Computed values

According to r²SCAN+SOC, tetragonal YZnGa₂ [P4/mmm, No. 123] has a mean density of states in a window of roughly ±0.2 eV centred on EF of 0.270 states/eV per atom and an average band velocity magnitude at EF of 9.141 10⁵ m/s. At the DFT-r2SCAN level, Mg5S4Se [R3m] shows a lowest q = 0 optical phonon frequency ν_opt (minus sign if imaginary) of 45.23 cm^-1. According to DFT-PBEsol, monoclinic K₂Pb₂S₃ [C2/m, No. 12] has an electron band mass of 0.71 m_e. According to mBEEF, tetragonal InGaAl₂N₄ [I4̄2m, No. 121] (+2.4% (001) biaxial strain) has a computed bandgap energy of 2.35 eV. At the DFT-PBEsol level, rhombohedral CdIn₄P₄Se [R3m, No. 160] shows a hole conductivity effective mass (directional harmonic mean) of 0.117 m_e. According to PET-MAD-S 1.6 (machine-learned potential), tetragonal ZrTa₅Pd₂Zn₄ [I4/mmm, No. 139] (remark: doubtful: the cell and its end members may not have kept one structure) has a ΔH_mix relative to Zr₃PdZn₂ (P4/mmm) and Ta₃PdZn₂ (P4/mmm) of 7.222 meV per atom. According to DFT-PBEsol, orthorhombic AgBiSBr₂ [Cmcm, No. 63] (remark: without LO-TO splitting) has a maximum zone-center phonon frequency (no LO-TO splitting) of 281 cm^-1. At the r²SCAN+rVV10 level, Ca2FeO3 [Immm] (remark: not the ground state; doubtful) shows a hole conductivity effective mass (directional harmonic mean) of 5.508 m_e. At the DFT-PBEsol level, rhombohedral HgMg₃TeSe₃ [R3m, No. 160] shows a hole conductivity effective mass (directional harmonic mean) of 0.305 m_e, a Hill shear modulus of 13.80 GPa, a Hill-averaged Young's modulus of 37.52 GPa, a frequency of the highest optical mode at Γ in the computed cell of 285.2 cm^-1, a ΔH_mix relative to HgMg₃Se₄ (P4̄3m) and HgMg₃Te₄ (P4̄3m) of 11.50 meV per atom and a VRH Poisson's ratio of 0.360. At the r²SCAN+SOC level, A15 Cr₃Pt (under 4.5 GPa pressure) shows a mean atomic volume of 12.3 Å³/atom. Experiment gives Cr3Pt (Pm-3n) at ambient pressure a volume of 13.03 Å³/atom (diffraction). At the WC level, kesterite-type Cu₂ZnSnS₄ shows a computed bandgap energy of 0.18 eV. At the PET-OMat-S (machine-learned potential) level, hexagonal YPt₂Al [P6₃/mmc, No. 194] shows a mean atomic volume of 18.9 Å³/atom.